DFT results

- NbZrTa2Si2 (space group I4mm, No. 107): HSE06 frequency of the lowest Γ-point optical mode (negative values denote imaginary frequencies) 126.1 cm^-1
- Ti6PdPt (space group Pm-3, No. 200), ε_biax = +0.75% in the (110) plane: HSE06 frequency of the lowest Γ-point optical mode (negative values denote imaginary frequencies) 124.5 cm^-1
- Ca2ZnF6 (space group P-3m1, No. 164): r2SCAN frequency of the lowest Γ-point optical mode (negative values denote imaginary frequencies) -183.8 cm^-1, mean clamped-ion dielectric constant 2.430, static refractive index n(0) averaged over directions 1.559, refractive index difference ne − no 0.009
- Ca2Ge4AsP3 (space group Pm, No. 6), [010]–[001] shear strain: +4.5%: r2SCAN+rVV10 frequency of the lowest Γ-point optical mode (negative values denote imaginary frequencies) 67.69 cm^-1
- Ti2TaMo3 (space group P3m1): MACE-MPA-0 (machine-learned potential) frequency of the lowest Γ-point optical mode (negative values denote imaginary frequencies) 140.7 cm^-1
- SrCuAgGeSSe3 (space group P1, No. 1): r2SCAN frequency of the lowest Γ-point optical mode (negative values denote imaginary frequencies) 30.29 cm^-1
- YZrP2 (space group R-3m, No. 166): PBEsol frequency of the lowest Γ-point optical mode (negative values denote imaginary frequencies) 148.8 cm^-1, phonon-induced electrical resistivity parallel to the basal plane at 300 K 20.40 micro-ohm cm, c-axis electron-phonon resistivity at 300 K 20.11 micro-ohm cm, electron-phonon interaction constant lambda 0.385, mean free path of electrons at 300 K 7.056 nm
- Zr2PtPd (space group Amm2, No. 38): HSE06 frequency of the lowest Γ-point optical mode (negative values denote imaginary frequencies) 100.4 cm^-1
- Hf3SiO8 (space group I-42m, No. 121): HSE06 frequency of the lowest Γ-point optical mode (negative values denote imaginary frequencies) 84.24 cm^-1
- KIF6 (space group R-3, No. 148): r2SCAN+D4 frequency of the lowest Γ-point optical mode (negative values denote imaginary frequencies) -98.97 cm^-1, mean clamped-ion dielectric constant 2.419, static refractive index n(0) averaged over directions 1.555, refractive index difference ne − no 0.033
- Ruddlesden-Popper Sr2TiO4, [001]–[110] shear strain: +2.25%: r2SCAN frequency of the lowest Γ-point optical mode (negative values denote imaginary frequencies) 118.3 cm^-1, lattice thermal conductivity at 300 K, averaged over x, y and z 6.299 W/m·K, κph(300 K) perpendicular to the c axis 6.807 W/m·K, c-axis phonon thermal conductivity κph at T = 300 K 5.282 W/m·K, average lattice thermal conductivity of the isotopically pure crystal at 300 K 6.322 W/m·K; vs experiment: Sr2TiO4 (I4/mmm): thermal conductivity 2.9 W/(m K) (film, 200 nm, along c, 295 K, time-domain thermoreflectance)
- Ti4Fe (space group I4/m, No. 87), ε_biax = +1.6% in the (001) plane: MACE-MPA-0 (machine-learned potential) frequency of the lowest Γ-point optical mode (negative values denote imaginary frequencies) 82.38 cm^-1
- tetragonal PtS, ε_biax = -0.8% in the (110) plane: GFN1-xTB (tight binding) (remark: doubtful: it relaxed to a cell whose proportions differ from the given one's by over 8%) frequency of the lowest Γ-point optical mode (negative values denote imaginary frequencies) 76.09 cm^-1
- Pt3Au2Cu (space group P-3m1): EAM (force field) frequency of the lowest Γ-point optical mode (negative values denote imaginary frequencies) 30.37 cm^-1
- Li3SbS4 (space group P-43m, No. 215), biaxially strained by +1% in the (001) plane, cell otherwise fixed: PBEsol frequency of the lowest Γ-point optical mode (negative values denote imaginary frequencies) 114.2 cm^-1
- ZnSbI (space group Cmcm, No. 63): PET-OMat-S+D3(BJ) (machine-learned potential) frequency of the lowest Γ-point optical mode (negative values denote imaginary frequencies) 30.33 cm^-1
- ordered BeSe0.4Te0.6 (space group I-4m2, No. 119), at 6 GPa: r2SCAN frequency of the lowest Γ-point optical mode (negative values denote imaginary frequencies) 73.10 cm^-1, lattice thermal conductivity at 300 K, averaged over x, y and z 51.65 W/m·K, κph(300 K) perpendicular to the c axis 60.96 W/m·K, average lattice thermal conductivity of the isotopically pure crystal at 300 K 79.12 W/m·K
- InGaNBi (space group Pmn21): PBEsol (remark: doubtful: it relaxed to a cell whose proportions differ from the given one's by over 8%) frequency of the lowest Γ-point optical mode (negative values denote imaginary frequencies) 22.57 cm^-1
- ZrTeHBr (space group R3m, No. 160): rVV10 frequency of the lowest Γ-point optical mode (negative values denote imaginary frequencies) 100.8 cm^-1
- SrMgCd5 (space group I-4m2, No. 119): PET-MAD-S 1.6 (machine-learned potential) frequency of the lowest Γ-point optical mode (negative values denote imaginary frequencies) 54.86 cm^-1
- ordered In0.6Ga0.4As (space group R3m, No. 160), biaxially strained by +3% in the (0001) plane, cell otherwise fixed: PBEsol frequency of the lowest Γ-point optical mode (negative values denote imaginary frequencies) 33.57 cm^-1
- BiSF (space group P6_3mc, No. 186): r2SCAN frequency of the lowest Γ-point optical mode (negative values denote imaginary frequencies) 28.13 cm^-1, lattice thermal conductivity at 300 K, averaged over x, y and z 2.701 W/m·K, κph(300 K) perpendicular to the c axis 3.438 W/m·K, c-axis phonon thermal conductivity κph at T = 300 K 1.227 W/m·K, average lattice thermal conductivity of the isotopically pure crystal at 300 K 2.701 W/m·K
- La3CoSb (space group Pm-3m, No. 221): MACE-MPA-0 (machine-learned potential) frequency of the lowest Γ-point optical mode (negative values denote imaginary frequencies) 46.95 cm^-1
- InGa2AlAs4 (space group Pmm2): PBEsol frequency of the lowest Γ-point optical mode (negative values denote imaginary frequencies) 51.90 cm^-1, lattice thermal conductivity at 300 K, averaged over x, y and z 17.23 W/m·K, average lattice thermal conductivity of the isotopically pure crystal at 300 K 17.35 W/m·K